Simulation summary

* ordered Ga0.75Al0.25As in P3m1, -0.75% strain applied along the [0001] axis: GFN1-xTB (tight binding) volume 23.3 Å³ per atom
* HfWMo2N4 in P2/m, pressurized to 6 GPa: SCAN electronic density of states near the Fermi level (within about 0.2 eV) 0.424 states/eV per atom
* PdAuSb in P4/nmm: MACE-MPA-0 (machine-learned potential) (remark: without LO-TO splitting) highest phonon wavenumber at q = 0 (without LO–TO splitting) 148 cm⁻¹
* rock-salt SrTe in Fm-3m, -1.6% biaxial strain in the (001) plane: HSE06@PBE calculated min. direct gap 3.125 eV [observed: unstrained SrTe (Fm-3m): smallest direct gap = 3.6 eV (optical spectroscopy)]
* BaReH9 in P6_3/mmc: DFT (LDA) calculated min. direct gap 3.450 eV
* CaZnO2 in P3m1: GW (G0W0 from PBEsol) calculated min. direct gap 3.080 eV
* PdAu4Cu3Sn4 in C2/m: DFT (LDA) bulk modulus B 126 GPa
* Ga3V3N8 in Pm, +3% strain applied along the [001] axis: DFT-PBEsol cell length a 7.664 Å, cell parameter along the b axis 3.165 Å, c-axis length 8.200 Å, density 4.469 g/cm³, mean nearest-neighbour distance 1.822 Å, shortest Ga nearest-neighbour distance 1.891 Å